Q: What does RPBE give for cubic Cd4SnSiO8 [#216]?
A: The computed direct band gap is 0.523 eV.

Q: What does PBE give for monoclinic SnGe3HfSiN8 [#6]?
A: The electron effective mass is 0.27 m₀.

Task: estimate the SevenNet-l3i5 (machine-learned potential) result for tetragonal InNaO [#123].
Answer: G_Hill 35.41 GPa, modulus of elasticity (Hill average) 80.63 GPa and maximum zone-centre phonon frequency ω_max of the modelled cell 335.1 cm^-1

Task: estimate the PET-MAD-S 1.6 (machine-learned potential) result for TiO2 [P42/nmc].
Answer: volume 9.9 Å3/atom
When TiO2 (P42/mnm) is measured, the volume is 10.41 Å³/atom (diffraction).

Task: estimate the PBE result for rhombohedral MnAs2FeO6 [#160].
Answer: volume 13.1 Å3/atom

Q: What does r²SCAN give for tetragonal niobium monohydride (NbH) [#139] ((001) plane strained biaxially by +1.5%, remaining dimensions unchanged)?
A: The minimum optical phonon frequency ω_min at the Γ point (imaginary modes negative) is -418.5 cm^-1.

Task: estimate the LDA result for 8H-zinc sulfide ((10-10) biaxial strain, ε = -1.5%).
Answer: orientationally averaged effective hole mass (harmonic average) 0.361 m₀
In experiments on unstrained ZnS (phase not stated), the hole mass is 0.58 m_e.

Q: What does MACE-MPA-0 (machine-learned potential) give for orthorhombic CeNiSi2 [#63] ((001) biaxial strain, ε = -3%)?
A: The volume is 16.5 Å3/atom.

Task: estimate the PBE result for orthorhombic Ba2FeVO6 [#25] (remark: doubtful: it includes the strain energy of another functional's geometry).
Answer: formation enthalpy -2.56 eV atom⁻¹

Q: What does PBE give for GeSi3C4 [Cm]?
A: The electron effective mass is 0.36 m₀.

Q: What does mBJ give for Pb2HfTiO6 [P4/mmm] (at 6 GPa) (remark: doubtful)?
A: The electron effective mass is 0.95 m₀.

Task: estimate the r²SCAN+rVV10 result for hexagonal InScS3 [#194].
Answer: orientationally averaged effective hole mass (harmonic average) 0.332 m₀